Simulation summary

compound & symmetry & system & functional & remark & result & lab value \\
\hline
CsYHgSe$_{3}$ & Cmcm & ε_[010] = +1.5%, uniaxial & DFT-PBEsol & - & volume 31 Å³/atom & unstrained CsYHgSe3 (Cmcm): volume 30.65 Å³/atom (153 K, diffraction) \\
Pt$_{3}$SeS$_{3}$Te$_{2}$ & P3m1 & P3m1 ordering, 33% unlike pairs & r2SCAN+D3(BJ) & - & volume 20 Å³/atom & - \\
SrBa2As2 & P-3m1 & - & SevenNet-0 (machine-learned potential) & - & elastic constant C11 28.69 GPa; elastic constant C12 23.17 GPa; elastic constant C13 21.37 GPa; elastic constant C33 25.95 GPa; elastic constant C44 12.43 GPa & - \\
C$_{7}$H$_{5}$NO$_{5}$ & P-1 & (100) plane strained biaxially by -1.6% & PET-OMat-S+D3(BJ) (machine-learned potential) & - & energy relative to the unstrained cell 0.526 meV/atom; mean in-plane stress, positive in tension -0.484 GPa & - \\
Sr$_{3}$Ga$_{3}$Ge$_{2}$TaO$_{14}$ & P321 & +3% biaxial (0001) strain at constant perpendicular cell length & WC & - & theoretical band gap 3.3 eV & - \\
Pb$_{4}$CdTe$_{5}$ & P-6m2 & - & DFT (r2SCAN) & - & theoretical band gap 0.3 eV & - \\
CuFeBr$_{2}$I$_{2}$ & P1 & +2% biaxial (010) strain at constant perpendicular cell length & r2SCAN+rVV10 & - & net magnetic moment 0.0 μB/atom & - \\
NaZnP & P-6m2 & - & DFT (r2SCAN) & doubtful & mean electron effective mass 0.41 m_e & - \\
YCo$_{2}$B$_{2}$ & Fddd & cell parameters taken from YIr$_{2}$B$_{2}$ & v2-sregTM & - & density of states within about 0.2 eV of the Fermi level 0.545 states/eV per atom & - \\
Mn$_{2}$CoIn & F-43m & (001) plane strained biaxially by -1.2% & SOGGA & doubtful & net magnetic moment 0.5 μB/atom & unstrained Mn2CoIn (F-43m): saturation moment per atom 0.475 μB (polycrystal, 5 K, SQUID) \\
Ta$_{3}$Ti$_{2}$W$_{3}$ & Immm & [001] axis strained by +1.6%, remaining dimensions unchanged & hybrid DFT (HSE06) & - & theoretical band gap 0.0 eV & - \\
NaS & Cmce & shear strain of +0.75% between the [100] and [010] directions & hybrid DFT (HSE06) & - & theoretical band gap 2.9 eV & - \\